DFT results

Within r2SCAN+rVV10, MoSe₂Te₂Zr (No. 10) is found to have a mass density of 6.455 g/cm^3, an average nearest-neighbor distance ⟨dNN⟩ of 2.681 angstrom, a cell length a of 6.397 angstrom, a lattice parameter b of 3.675 angstrom, a c lattice constant of 6.579 angstrom and an angle β between the conventional lattice vectors a and c of 93.31 degrees.
Within hybrid DFT (HSE06), SrPd2Pb2 (P4/nmm) is found to have a N(E) within ~0.2 eV of EF of 0.455 states/eV per atom.
monoclinic Ba₂BiO₆Ta (+3% (010) biaxial strain) was studied in hybrid DFT (HSE06), where its calculated VBM–CBM gap equals 3.45 eV. In experiments on Ba2BiO6Ta (R-3), the band gap is 3.2 eV (film, 40 nm, optical absorption).
Cu₂Se₂Sr (No. 15) was studied in hybrid DFT (HSE06) (remark: doubtful: it includes the strain energy of another functional's geometry), where its formation enthalpy equals -1.00 eV atom⁻¹.
Within optB86b-vdW+SOC, CaCu₃O₄ (No. 65) is found to have a N(E) within ~0.2 eV of EF of 0.330 states/eV per atom, a largest atomic spin magnetic moment of 0.164 Bohr magnetons and a magnitude of the largest atomic orbital magnetic moment of 0.032 Bohr magnetons.
AlGaSSe₂ (No. 9) was studied in hybrid DFT (HSE06), where its formation enthalpy equals -0.88 eV atom⁻¹.
Pt₂Si₄Ti₃ (No. 156) was studied in PET-OMat-S (machine-learned potential), where its C44 equals 78.96 GPa, its Hill-averaged Poisson ratio equals 0.384, its longitudinal wave velocity of the polycrystalline aggregate equals 4.752 km s⁻¹, its polycrystalline shear wave velocity equals 2.064 km s⁻¹ and its elastic Debye temperature θD equals 271.8 K.
Within DFT-PBEsol, AlCdPt₂ (No. 123) is found to have a lowest zone-center optical phonon frequency (negative if imaginary) of 71.82 1/cm.
N₃Zr₄ (No. 65) (-1.2% (001) biaxial strain) was studied in DFT (r2SCAN), where its cell length a equals 6.401 angstrom, its lattice parameter b equals 9.058 angstrom, its c lattice constant equals 3.294 angstrom, its mass density equals 7.077 g/cm^3, its average nearest-neighbor distance ⟨dNN⟩ equals 2.247 angstrom and its shortest N–X distance (X in the first shell) equals 2.231 angstrom.
As₃GaIn₇Sb₅ (No. 156) (under 2 GPa pressure) was studied in MACE-MPA-0+D3(BJ) (machine-learned potential), where its volume equals 30.6 Å^3/atom.
Within DFT-PBEsol, Co₅Ir₃Rh (No. 44) (remark: doubtful) is found to have a formation enthalpy of 0.04 eV atom⁻¹.
Within DFT (r2SCAN), Mg3Y4Sn (R-3m) (-2.4% uniaxial strain along [11-20], other dimensions held) is found to have a N(E) within ~0.2 eV of EF of 0.670 states/eV per atom, a strain energy of 5.283 meV/atom and an applied uniaxial stress (σ > 0 for tension) of -2.712 GPa.